MACE-MPA-0 (machine-learned potential) predicts that PdPt$_2$NiSi$_4$ [No. 6] has a bulk modulus of 171 GPa.
rev-vdW-DF2 gives GePbC$_2$ [No. 187] a bulk modulus of 60 GPa.
PET-MAD-S 1.6 (machine-learned potential) predicts that HfSi$_3$C$_2$Ge$_2$ [No. 156] has a bulk modulus of 139 GPa.
revPBE gives Cu2O [Pn-3m] a bulk modulus of 99 GPa. When it is measured, the bulk modulus is 112 GPa (cuprite, simple cubic, quoted earlier experiment).
MACE-MPA-0 (machine-learned potential) gives IrCo$_2$ [No. 12] a bulk modulus of 245 GPa.
DFT (PBEsol) gives CdMg$_3$S$_3$Se [No. 156] a bulk modulus of 56 GPa.
DFT (PBEsol) gives hcp zinc a bulk modulus of 79 GPa. As measured, it has a bulk modulus of 60 GPa.
MACE-MPA-0 (machine-learned potential) gives RhCo$_4$ [No. 139] a bulk modulus of 211 GPa.
PET-OMat-S (machine-learned potential) gives Pt$_3$PdSiGe$_3$ [No. 6] a bulk modulus of 142 GPa.
SevenNet-0 (machine-learned potential) gives Nb$_4$BCTe$_2$ [No. 164] a bulk modulus of 146 GPa.
PET-OMat-S (machine-learned potential) predicts that Hf$_2$Zr$_3$In [No. 187] has a bulk modulus of 93 GPa.
DFT (PBEsol) predicts that Mn3InC [Pm-3m] has a bulk modulus of 212 GPa.
MACE-MPA-0 (machine-learned potential) predicts that ZrMoCoSi$_2$ [No. 119] has a bulk modulus of 177 GPa.
MACE-MPA-0 (machine-learned potential) gives Cu$_4$Sn$_2$SiGeO$_{12}$ [No. 146] a bulk modulus of 186 GPa.
DFT (PBE) predicts that SnGeS$_2$ [No. 123] has a bulk modulus of 58 GPa.
MACE-MPA-0 (machine-learned potential) predicts that Sr2HfRuO6 [P4/mmm] (remark: not the ground state) has a bulk modulus of 163 GPa.